DFT results

barium iron tantalate (Ba₂FeTaO₆) in #123 by LDA (remark: not the ground state) => net magnetic moment μ 0.4 μB per atom
Hf₆AlGaN in #156, on the lattice of Hf6InGaN by vdW-DF-C09 => near-Fermi-level density of states (DOS, window half-width ≈ 0.2 eV) 0.948 states/eV per atom
Ni₂Fe in #10 by WC => net magnetic moment μ 1.3 μB per atom [experimental value: Ni2Fe (alloy, Fm-3m): saturation moment per atom 1.444 μB (2 K, SQUID)]
MoRu₂Ni in #123, -0.8% uniaxial strain along [100] by GGA-PBEsol => V/N 13 Å³/atom
C₁₈H₁₆N₂O₄ in #2, -2% biaxial strain in the (100) plane by HSE06+D3 => cell length a 5.851 angstrom, lattice constant b 7.816 angstrom, c 8.590 angstrom, mass per unit volume 1.438 g/cm³, avg. NN distance r_NN 1.121 angstrom, d_min(C–first shell) 1.081 angstrom [experimental value: C18H16N2O4 (P-1): a = 5.741, b = 8.219, c = 8.838 Å (single crystal, 293 K, single-crystal X-ray diffraction, on the paper's own axes)]
Ga₆TeSSe in #8 by PET-OMat-S (machine-learned potential) => Hill-averaged shear modulus G_H 18.79 GPa, Young's modulus (Voigt–Reuss–Hill average) 45.50 GPa, Poisson's ratio (Voigt–Reuss–Hill average) 0.210, longitudinal wave velocity of the polycrystalline aggregate 3.148 km s⁻¹, speed of sound (shear waves, polycrystal) 1.907 km s⁻¹, Debye temperature from elastic constants 219.2 K
Li₅RuO₄ in #12 by GGA-PBEsol (remark: doubtful: the gap is so narrow that the bands may be inverted) => hole eff. mass (directional harmonic avg.) 2.440 mₑ
BaAl₂ZrO₆ in #155, at 12 GPa by r²SCAN => cell length a 5.253 angstrom, c 12.82 angstrom, mass per unit volume 6.155 g/cm³, avg. NN distance r_NN 1.961 angstrom, d_min(Al–first shell) 1.841 angstrom, maximum distance from Al to its first-shell neighbors 1.958 angstrom
NiIrGe2 in P21/c by r²SCAN => V/N 14 Å³/atom
Al3SbAs2 in P-3m1, P3m1 order with 17% unlike pairs by WC => near-Fermi-level density of states (DOS, window half-width ≈ 0.4 eV) 0.336 states/eV per atom
Ir₄Pd₅ in #139 by PET-OMat-S (machine-learned potential) => V/N 15 Å³/atom
TiZnAl in #194 by MS1 (remark: doubtful) => near-Fermi-level density of states (DOS, window half-width ≈ 0.2 eV) 0.483 states/eV per atom
La₄PdCuZn₂ in #187 by BEEF-vdW => E_f -0.3 eV per atom
Ru₂Ni in #62 by r²SCAN => V/N 13 Å³/atom
triclinic CaGe₂O₅, +3% biaxial strain in the (010) plane by GGA-PBEsol => energy difference ΔE with respect to the unstrained lattice 16.33 meV atom⁻¹, average of the two in-plane principal stresses (tension taken as positive) 7.441 GPa
InGaCdO₄ in #160, on the lattice of InGaZnO4 by GGA-PBEsol => lowest optical phonon frequency at Γ (imaginary shown as negative) 48.92 cm^-1
La₂Cu₄P₃ in #119 by MACE-MPA-0 (machine-learned potential) => elastic stiffness c44 28.33 GPa, Poisson's ratio (Voigt–Reuss–Hill average) 0.307, longitudinal wave velocity of the polycrystalline aggregate 4.744 km s⁻¹, speed of sound (shear waves, polycrystal) 2.503 km s⁻¹, Debye temperature from elastic constants 319.4 K
TiCoPtAl in F-43m, +2.4% uniaxial strain along [001] by WC => near-Fermi-level density of states (DOS, window half-width ≈ 0.2 eV) 0.771 states/eV per atom, avg. Fermi velocity v_F 2.480 10⁵ m/s, spin polarisation near the Fermi level -1.22 %, highest spin magnetic moment among all atomic sites 1.064 μ_B, magnetocrystalline anisotropy K per atom (K > 0 for an easy axis) -0.062 meV atom⁻¹, magnetocrystalline anisotropy constant K (K > 0 for an easy axis) -0.722 MJ/m³
CuIn6Sb2 in P-62c by r²SCAN => V/N 26 Å³/atom
C₆H₅I₂N in #19, +2% biaxial strain in the (010) plane by CHGNet 0.3.0+D3(BJ) (machine-learned potential) (remark: doubtful: it relaxed to a cell whose proportions differ from the given one's by over 8%) => V/N 14 Å³/atom [experimental value: unstrained C6H5I2N (P212121): volume 14.58 Å³/atom (200 K, diffraction)]
Be₈CoIrAl₂ in #115, +1% uniaxial strain along [100] by r²SCAN => hole eff. mass (directional harmonic avg.) 0.291 mₑ, energy difference ΔE with respect to the unstrained lattice 1.068 meV atom⁻¹, σ_uniaxial (tensile > 0) 3.823 GPa
Mg₂NaAlSe₄ in #121, on the lattice of Mg2AgAlSe4 by PBE0 => calculated band gap 4.4 eV
MgZrSi₂O₇ in #5 by MS2 (remark: doubtful: it includes the strain energy of another functional's geometry) => E_f -3.1 eV per atom
antifluorite Mg2Ge in Fm-3m, +1% biaxial strain in the (111) plane by vdW-DF2 => energy difference ΔE with respect to the unstrained lattice 1.388 meV atom⁻¹, average of the two in-plane principal stresses (tension taken as positive) 0.989 GPa